Simulation summary

compound & symmetry & method & remark & result & lab value \\
\hline
RbHgPdF6 & C2 & r2SCAN shifted to the HSE06 gap & - & threshold energy for direct absorption of 1 per micrometer 3.16 eV; calculated E_onset − E_g 0.02 eV; threshold energy for direct absorption of 10 per micrometer 5.85 eV; direct contribution to the absorption coefficient at 589 nm 0.00 per μm; photovoltaic efficiency limit of a 0.5 μm film from direct optical transitions 0.8 % & - \\
Fe2NbZr & Fm-3m, no. 225 & r2SCAN & - & volume 15.3 Å^3/atom & - \\
Ga4RhRu2Sc & R-3m, no. 166 & r2SCAN & - & worst-axis ρ_0λ 51.6 ×10⁻¹⁶ Ω m² & - \\
Pb2CuO2IBr & Cm & r2SCAN+rVV10 shifted to the HSE06 gap & - & n(0) 2.55; high-frequency relative permittivity 6.51; refractive index at 589 nm 3.03; Δn (long-wavelength limit) 0.260; double refraction for 589 nm light 0.753; threshold energy for direct absorption of 1 per micrometer 1.84 eV & - \\
Ti2La2SiO9 & C2/m, no. 12 & r2SCAN & - & n(La 5d) per atom summed over filled states 1.1; mean energy of the filled lanthanum 5d states measured from the valence band edge -2.29 eV; n(La 4f) per atom summed over filled states 0.2; mean energy of the filled lanthanum 4f states measured from the valence band edge -1.31 eV; n(Ti 3d) per atom summed over filled states 1.9; mean energy of the filled titanium 3d states measured from the valence band edge -2.95 eV & - \\
BeZnSe2 & Cm, no. 8 & r2SCAN & - & effective mass of electrons 0.27 mₑ & - \\
NbTi2ZrN4 & P2/m, no. 10 & r2SCAN & - & C_abs/V of a small sphere in water (400–700 nm) 48 μm²/μm³; C_abs/V of a small sphere in water (700–1350 nm) 1.5 μm²/μm³ & - \\
Al5RhSr & P4/mmm, no. 123 & r2SCAN & - & L* value 81; colour parameter a* -1; b* (CIELAB color) 1; chroma (C*_ab) 1 & - \\
ThCuLiS3 & Cmcm, no. 63 & r2SCAN shifted to the HSE06 gap & - & n(0) 2.48; high-frequency relative permittivity 6.14; refractive index at 589 nm 2.64; Δn (long-wavelength limit) 0.185; double refraction for 589 nm light 0.207; constringence 11 & - \\
Cu5Pd6Ti & Cmmm, no. 65 & r2SCAN & - & imaginary part of the interband dielectric function at 3 eV 12; imaginary part of the interband dielectric function at 5 eV 5.8 & - \\
YPd3Ag2 & Cmmm & r2SCAN & - & distance between the nearest palladium and silver atoms 2.82 Å; distance between the nearest yttrium and palladium atoms 2.87 Å & - \\
AlScK2O4 & I-4, no. 82 & r2SCAN shifted to the HSE06 gap & - & ordinary-ray index of refraction at a wavelength of 589 nm 1.69; refractive index n in the crystallographic c direction at λ = 589 nm 1.67 & - \\
Rh8Pt2Al & C2/m & r2SCAN & - & main component V_zz of the EFG tensor at Al 0.15 ×10²¹ V/m²; quadrupole asymmetry parameter for aluminum 0.64; Al quadrupolar coupling constant C_Q (absolute value) 0.545 MHz; maximum aluminum nuclear quadrupole resonance (NQR) frequency 0.153 MHz & - \\
GaRb3Se3 & C2/m, no. 12 & r2SCAN+rVV10 & - & ΔE(VB1–VB2) 0.04 eV & - \\
ZnCu2Ni & P4/mmm, no. 123 & r2SCAN & - & imaginary part of the interband dielectric function at 0.5 eV 23; imaginary part of the interband dielectric function at 0.75 eV 42; imaginary part of the interband dielectric function at 1 eV 37; imaginary part of the interband dielectric function at 1.25 eV 28; imaginary part of the interband dielectric function at 1.5 eV 24; imaginary part of the interband dielectric function at 2 eV 28 & - \\
ZrScAs & P4/nmm, no. 129 & r2SCAN & - & ⟨V_Bader⟩(Sc) 12.8 Å3; ⟨V_Bader⟩(Zr) 18.1 Å3; ⟨V_Bader⟩(As) 29.8 Å3 & - \\
CoZr4C2 & Cmcm, no. 63 & r2SCAN & - & 11 component of the elastic stiffness tensor in Voigt notation 314 GPa; 12 component of the elastic stiffness tensor in Voigt notation 100 GPa; 13 component of the elastic stiffness tensor in Voigt notation 81.4 GPa; 22 component of the elastic stiffness tensor in Voigt notation 286 GPa; 23 component of the elastic stiffness tensor in Voigt notation 100 GPa; 33 component of the elastic stiffness tensor in Voigt notation 279 GPa & - \\
ZnPdY2 & P4/mmm, no. 123 & r2SCAN & - & ⟨q_Bader⟩(Y) 1.56 e; ⟨q_Bader⟩(Pd) -1.78 e; ⟨q_Bader⟩(Zn) -1.35 e & - \\
LaInGeS4 & P21 & r2SCAN+rVV10 & - & In quadrupolar coupling constant C_Q (absolute value) 81.0 MHz; maximum indium nuclear quadrupole resonance (NQR) frequency 12.8 MHz; main component V_zz of the EFG tensor at Ge -2.79 ×10²¹ V/m²; quadrupole asymmetry parameter for germanium 0.60; Ge quadrupolar coupling constant C_Q (absolute value) 13.2 MHz; maximum germanium nuclear quadrupole resonance (NQR) frequency 2.13 MHz & - \\
Rh2GaB2 & I4/mmm & r2SCAN & - & n(B 2p) per atom summed over filled states 2.2; occupied B 2p band center relative to the Fermi level -5.29 eV & - \\
Au3Cs6HBr2 & C2/m, no. 12 & r2SCAN+rVV10 & - & main component V_zz of the EFG tensor at H -0.008 ×10²¹ V/m²; quadrupole asymmetry parameter for hydrogen 0.22; H quadrupolar coupling constant C_Q (absolute value) 0.0006 MHz; maximum hydrogen nuclear quadrupole resonance (NQR) frequency 0.0005 MHz; main component V_zz of the EFG tensor at Br -0.62 ×10²¹ V/m²; quadrupole asymmetry parameter for bromine 0.18 & - \\
C8H5LiO4 & P21/c, no. 14 & r2SCAN+rVV10 & - & main component V_zz of the EFG tensor at Li 0.06 ×10²¹ V/m²; quadrupole asymmetry parameter for lithium 0.59; Li quadrupolar coupling constant C_Q (absolute value) 0.058 MHz; maximum lithium nuclear quadrupole resonance (NQR) frequency 0.031 MHz & - \\
InYGe2 & P4/mmm, no. 123 & r2SCAN & - & hyperbolic spectral bandwidth Δ(ħω) 0.00 eV; avg. Im ε_inter for λ from 800 to 2500 nm 44 & - \\
IrNd3O7 & P21/c, no. 14 & r2SCAN shifted to the HSE06 gap & - & n(0) 2.34; high-frequency relative permittivity 5.47; refractive index at 589 nm 2.48; Δn (long-wavelength limit) 0.116; double refraction for 589 nm light 0.151; threshold energy for direct absorption of 1 per micrometer 1.91 eV & - \\
TaCa2Na3Se6 & C2/m, no. 12 & r2SCAN+rVV10 & - & effective mass of electrons at an angle of 4° to the crystallographic a axis 0.87 mₑ; electron effective mass along [010] 0.99 mₑ; electron effective mass m_e* at 4° from the (001) normal 1.2 mₑ & - \\
Rh2MnHf & P4/mmm, no. 123 & r2SCAN & metallic, and in good metals electrons carry most of the heat & K/μ 2.30; longitudinal speed of sound 5.04 km/s; shear wave velocity 2.65 km/s; mean sound velocity v_m 2.96 km/s; Debye temperature θ_D 353 K; κ_L,min 0.92 W/mK & - \\
Sn2Ag2YLa & P3m1, no. 156 & r2SCAN & - & K_0 72 GPa & - \\
SnAu & Pnma, no. 62 & r2SCAN & - & L* value 90; colour parameter a* -1; b* (CIELAB color) 0.00; chroma (C*_ab) 1 & - \\
Cu3BiSe3 & R-3, no. 148 & r2SCAN & - & ΔE(VB1–VB2) 0.00 eV & - \\
Fr3Ca2I2Cl5 & I4/mmm & r2SCAN+rVV10 & - & in-plane (ab) electron effective mass 0.34 mₑ; electron effective mass along [001] 0.36 mₑ & - \\
ZrCo6Ge6 & Immm & r2SCAN & - & ⟨V_Bader⟩(Zr) 13.2 Å3; ⟨V_Bader⟩(Co) 11.3 Å3; ⟨V_Bader⟩(Ge) 14.5 Å3 & - \\
beta-hafnium & - & r2SCAN & - & volume 22.2 Å^3/atom & Hf (P63/mmc): volume = 22.35 Å³/atom (diffraction) \\